Calculated properties

1. ScRhNiSn (I-4m2), on the lattice of ScRhPtSn: r2SCAN mean distance to the closest neighbouring atom 2.840 Å, average nearest-neighbor distance at the 12-coordinate Ni site 2.888 Å
2. Sc3CoAg2 (Cmmm), -1.2% (001) biaxial strain: LDA atomic volume 16.9 A^3/atom
3. UFe2Si2 (I4/mmm), +2.25% (001) biaxial strain: PBEsol DOS near EF (about ±0.2 eV) 0.958 states/eV per atom, spin polarization near the Fermi level 17.47 %, largest local magnetic moment (spin contribution) 0.851 μ_B, ΔE vs. the undeformed cell 17.23 meV per atom, mean in-plane normal stress in the tension-positive convention 8.305 GPa
4. CuAuSn8 (C222): r2SCAN atomic volume 24.7 A^3/atom
5. CeRu2CP (Cmcm), +2.25% (001) biaxial strain: r2SCAN ΔE vs. the undeformed cell 15.32 meV per atom, mean in-plane normal stress in the tension-positive convention 7.175 GPa
6. FrNa2LiCu2P2 (C2/m), at 3 GPa: B3PW91 (remark: doubtful) theoretical lowest direct band-gap energy E_dir 1.490 eV, median of the optical transition energies 4.436 eV
7. ordered Ta2.5Nb0.5S4 (Pm): mBEEF DOS near EF (about ±0.4 eV) 0.384 states/eV per atom
8. Rb2LaBiS4 (P2/m), at 1 GPa: PET-OMat-S (machine-learned potential) Hill-averaged shear modulus GH 22.25 GPa, E_Hill 56.64 GPa, νH 0.273, speed of sound (longitudinal, polycrystalline) 3.953 km/s, transverse sound velocity vt of the polycrystalline aggregate 2.210 km/s, Debye temperature from elastic constants 237.1 K
9. Zr2TiBi (Cmcm): PET-MAD-S 1.6 (machine-learned potential) (remark: doubtful: it relaxed to a cell whose proportions differ from the given one's by over 8%; without LO-TO splitting) highest-frequency Γ mode without LO–TO splitting 209 cm-1
10. Sc2LiAgS4 (Ima2), using the Sc2LiAgSe4 cell parameters: PBEsol direction-averaged hole mass mh (harmonic mean) 0.715 m_0
11. Zn2B2SiO7 (P-42_1m): PBEsol E_f -2.20 eV atom⁻¹
12. BiNbO4 (C2/c), -0.75% biaxial strain in the (010) plane: PBEsol atomic volume 12.9 A^3/atom [observed: unstrained BiNbO4 (P-1): volume 13.55 Å³/atom (diffraction)]